At the PET-OMAD-S (machine-learned potential) level, rhombohedral SrSiP [R3] (remark: without LO-TO splitting) shows a top optical phonon of 401 cm⁻¹.
According to DFT-PBEsol, cubic perovskite barium titanate (remark: without LO-TO splitting) has a top optical phonon of 467 cm⁻¹. Measurements on BaTiO3 (P4mm) find a highest zone-centre phonon of 515 cm⁻¹ (single crystal, Raman).
At the SevenNet-0 (machine-learned potential) level, SnHfO2S [P4/mmm] (remark: without LO-TO splitting) shows a top optical phonon of 466 cm⁻¹.
At the PET-OMat-S (machine-learned potential) level, CoCu2Al [R-3m] (remark: without LO-TO splitting) shows a top optical phonon of 319 cm⁻¹.
According to DFT-r2SCAN, hexagonal Ir2Si [P63/mmc] (under an applied pressure of 5 GPa) (remark: without LO-TO splitting) has a top optical phonon of 371 cm⁻¹.
At the rev-vdW-DF2 level, B3PAs2 [Imm2] (+1.6% biaxial strain in the (100) plane) (remark: without LO-TO splitting) shows a top optical phonon of 727 cm⁻¹.
At the DFT-PBEsol level, trigonal Ge3SSe2 [P-3m1] (remark: without LO-TO splitting) shows a top optical phonon of 227 cm⁻¹.
According to CHGNet 0.3.0 (machine-learned potential), orthorhombic HfSiO4 (hafnium silicate) [Cmmm] (same cell size and shape as GeSiO4) (remark: without LO-TO splitting) has a top optical phonon of 1036 cm⁻¹. Measurements on unstrained HfSiO4 (I41/amd) find a highest zone-centre phonon of 1018 cm⁻¹ (Raman spectroscopy).
At the SevenNet-l3i5 (machine-learned potential) level, CdZnGa4O8 [F-43m] (remark: without LO-TO splitting) shows a top optical phonon of 702 cm⁻¹.
According to PBEsol+D3(BJ), cubic RbO4Cl [F-43m] (remark: without LO-TO splitting) has a top optical phonon of 1042 cm⁻¹.
According to DFT-PBEsol, Ge5Si3 [P3m1] (-1.2% uniaxial strain along [0001]) (remark: without LO-TO splitting) has a top optical phonon of 475 cm⁻¹.
At the DFT-PBEsol level, trigonal Cu2ScGaO4 [P-3m1] (under an applied pressure of 3 GPa) (remark: without LO-TO splitting) shows a top optical phonon of 761 cm⁻¹.
At the GFN1-xTB (tight binding) level, trigonal Sn6O [P-31m] (remark: doubtful: it relaxed to a cell whose proportions differ from the given one's by over 8%; without LO-TO splitting) shows a top optical phonon of 355 cm⁻¹.
At the SevenNet-0 (machine-learned potential) level, monoclinic Mg5Sn2O7 [C2/m] (remark: without LO-TO splitting) shows a top optical phonon of 524 cm⁻¹.
According to DFT (LDA), tetragonal Zn2TeS [P4/mmm] (remark: without LO-TO splitting) has a top optical phonon of 197 cm⁻¹.
At the PET-MAD-S 1.6 (machine-learned potential) level, trigonal Ca2PCl [P3m1] (remark: without LO-TO splitting) shows a top optical phonon of 273 cm⁻¹.
According to BLYP, K2ClBr [R-3m] (-3% biaxial strain in the (0001) plane) (remark: without LO-TO splitting) has a top optical phonon of 144 cm⁻¹.
According to PET-MAD-S 1.6 (machine-learned potential), tetragonal PbCdF4 [P4/mmm] (remark: without LO-TO splitting) has a top optical phonon of 362 cm⁻¹.
At the DFT-PBEsol level, rhombohedral RbAsF6 (rubidium hexafluoroarsenate) [R-3] (remark: without LO-TO splitting) shows a top optical phonon of 654 cm⁻¹.
According to MACE-MPA-0 (machine-learned potential), rhombohedral RuCoNi2 [R3m] (remark: without LO-TO splitting) has a top optical phonon of 257 cm⁻¹.
According to DFT-PBE, cubic BaCa [Pm-3m] (remark: without LO-TO splitting) has a top optical phonon of 124 cm⁻¹.
At the PET-MAD-S 1.6 (machine-learned potential) level, tetragonal PbCuPF [P4/mmm] (remark: without LO-TO splitting) shows a top optical phonon of 363 cm⁻¹.
According to DFT (LDA), hexagonal InBNP [P-6m2] (remark: without LO-TO splitting) has a top optical phonon of 488 cm⁻¹.
At the SevenNet-l3i5+D3(BJ) (machine-learned potential) level, monoclinic NaCaBO3 [C2/c] (remark: without LO-TO splitting) shows a top optical phonon of 1221 cm⁻¹.
According to SevenNet-0 (machine-learned potential), tetragonal LuPtBi [P42/mmc] (remark: without LO-TO splitting) has a top optical phonon of 134 cm⁻¹.
At the MEAM (force field) level, hcp rhodium (under an applied pressure of 4.5 GPa) (remark: without LO-TO splitting) shows a top optical phonon of 329 cm⁻¹.
At the SevenNet-l3i5+D3(BJ) (machine-learned potential) level, zinc-blende InP [F-43m] (+1.2% biaxial strain in the (001) plane) (remark: without LO-TO splitting) shows a top optical phonon of 335 cm⁻¹. Measurements on unstrained InP (zincblende, F-43m) find a highest zone-centre phonon of 308.2 cm⁻¹ (4.2 K, quoted from earlier work).
According to DFT-PBEsol, SnSi3 [R3m] (+1% uniaxial strain along [11-20]) (remark: without LO-TO splitting) has a top optical phonon of 463 cm⁻¹.
At the PET-OMat-S (machine-learned potential) level, orthorhombic Ag6ZnSi [Pmm2] (remark: without LO-TO splitting) shows a top optical phonon of 225 cm⁻¹.
At the r2SCAN+rVV10 level, tetragonal Pb2InTaO6 (lead indium tantalate) [P4/mmm] (remark: without LO-TO splitting) shows a top optical phonon of 783 cm⁻¹.
According to DFT-r2SCAN, cubic In4Se3S [Pm-3m] (uniaxial strain ε = +1.5% along [111]) (remark: without LO-TO splitting) has a top optical phonon of 151 cm⁻¹.
According to MACE-MPA-0 (machine-learned potential), tetragonal YGe2NbO8 [I-4] (remark: without LO-TO splitting) has a top optical phonon of 732 cm⁻¹.